First-principles data

When BaNCSCl (P21/m) is measured, a = 5.886, b = 4.658, c = 8.644 Å (single crystal, single-crystal X-ray diffraction, on the paper's own axes). Within r²SCAN, BaNCSCl (P21/m) is found to have an a-axis lattice constant of 5.880 Å, a b-axis length of 4.638 Å, a unit cell dimension c of 8.717 Å, a crystal density of 3.267 g/cm³, a mean nearest-neighbour distance of 2.002 Å and a β (conventional cell) of 99.17 degrees. Within GGA-PBEsol, the (010) surface of BaAg2TiSe4 (I222) (7.5 Å film) is found to have a mean nearest-neighbour distance of 2.539 Å, a slab thickness d between the centres of the outermost atoms of 6.919 Å and a minimum distance between any two atoms of 2.368 Å.